Calculated properties

[r²SCAN, averaged at 300 K] orthorhombic InLiS₂: average effective mass of holes = 1.59 m_0
[HSE06] Li2ZnS2 [P3m1]: computed E_g (direct) = 3.34 eV
[PBE] intermetallic Li₃Mg₂Sn [P6₃/mmc]: atomic volume = 20 A^3/atom
[r2SCAN] C15 Co₂Sc: current spin polarization P (maximized over direction) = 0.0 %, max. AM spin splitting = 0.00 eV, average altermagnetic spin splitting = 0.000 eV, energy of the lowest non-altermagnetic order relative to the lowest altermagnetic order = -180.9 meV per magnetic atom
[r2SCAN] LiGaO₂ (lithium gallium oxide) [Pmc2₁]: enthalpy of formation = -2.2 eV/atom
[r2SCAN] MoO₅P [P4/n]: enthalpy of formation = -2.2 eV/atom
[r2SCAN] SrCr₂O₄ (strontium chromium oxide) [Fd3̄m]: largest local moment = 2.50 μB, μ_0M = 0.80 T, ferromagnetic stabilization energy relative to the lowest competing magnetic order = 3.8 meV per magnetic atom
[PBE] intermetallic YCoGa₅ [P4/mmm]: computed VBM–CBM gap = 0.0 eV; vs measured: band gap = 0 eV (a metal, no gap)
[r²SCAN+U] CoMnO₂ (cobalt manganese oxide) [Pna2₁]: largest local moment = 4.01 μB, μ_0M = 0.46 T, ferromagnetic stabilization energy relative to the lowest competing magnetic order = -111.1 meV per magnetic atom
[r²SCAN+U] Mn₂OBr₂ [I4̄m2]: max. AM spin splitting = 0.52 eV, average altermagnetic spin splitting = 0.100 eV, energy of the lowest non-altermagnetic order relative to the lowest altermagnetic order = 0.1 meV per magnetic atom
[r²SCAN+U+V] FeCl₂ (iron chloride) [Pnnm], element: Fe: average linear-response Hubbard U (r2SCAN) = 5.58 eV, mean linear-response V (metal–ligand, r2SCAN) = 0.16 eV
[r²SCAN+rVV10] CrMnTe₂Br [Pnma]: atomic volume = 26 A^3/atom
[PBE] GdMg5Cu2 [Immm]: atomic volume = 21 A^3/atom
[HSE06] BaYb₂NiO₅ (barium ytterbium nickel oxide) [Immm]: magnetic moment per atom = 0.0 Bohr magnetons per atom
[r2SCAN] D022 Al₃Ta: shear modulus of elasticity = 115 GPa, Young modulus = 272 GPa
[r²SCAN+D4] NH₃Se₂Br₂ [P1̄]: atomic volume = 18 A^3/atom
[r²SCAN+D4] rhombohedral AsI₃: computed E_g (direct) = 2.37 eV
[PBEsol, on the structure from r²SCAN+rVV10, of the electrons alone] Hg3CrO6 [P-1]: refractive index calculated with the PBEsol functional = 2.457, optical birefringence from the PBEsol functional = 0.323
[PBE] Sc₂Ti₃C₅ (scandium titanium carbide) [C2/m]: enthalpy of formation = -0.5 eV/atom
[HSE06] Tl4(OCN)Cl3 [R3m]: computed E_g (direct) = 3.24 eV
[r2SCAN] HgMnS₄C₄N₄ [I4̄]: theoretical density = 2.84 g/cm^3, decomposition energy (negative if stable) = 260 meV/atom, cohesive energy of the solid = 4.60 eV/atom
[r2SCAN] intermetallic Mn₂RhBe₃ [P6₃/mmc]: largest local moment = 3.60 μB, μ_0M = 0.00 T, magnitude of the spin polarisation of the Fermi-level density of states = 0.0 %, ferromagnetic stabilization energy relative to the lowest competing magnetic order = -234.5 meV per magnetic atom
[HSE06] BeBrF [P2₁2₁2₁]: computed E_g (direct) = 6.74 eV, theoretical density = 3.08 g/cm^3, decomposition energy (negative if stable) = 44 meV/atom
[r2SCAN] Be₂B₂O₅ [I4̄2m]: atomic volume = 10 A^3/atom
[r²SCAN+U] MnTiF₆ (manganese titanium fluoride) [Fm3̄m]: atomic volume = 16 A^3/atom
[PBE] PbGa₂O₄ (lead gallium oxide) [Ama2]: computed VBM–CBM gap = 3.5 eV
[derived from the RPA on formation and cohesion (on PBEsol's orbitals)] SrY2O4 [Cmcm]: random-phase approximation (RPA) formation energy E_f normalized per O atom = -6.30 eV
[HSE06] Li₂LuCuCl₆ (lithium lutetium copper chloride) [P3̄1c]: computed E_g (direct) = 4.77 eV
[r2SCAN] Ta4Co3Sn4 [P-43m]: magnetic moment per atom = 0.0 Bohr magnetons per atom
[r²SCAN+U] Ba₂MnScO₅ (barium manganese scandium oxide) [Pbam]: largest local moment = 3.29 μB, μ_0M = 0.00 T, ferromagnetic stabilization energy relative to the lowest competing magnetic order = -10 meV per magnetic atom
[the RPA on the volume (on PBEsol's orbitals)] Na₄MgC₃N₆ [Im3̄m]: V_0 (RPA) = 11.76 A^3/atom
[r2SCAN] Co₃Ni₄H₃ (cobalt nickel hydride) [R3]: atomic volume = 8 A^3/atom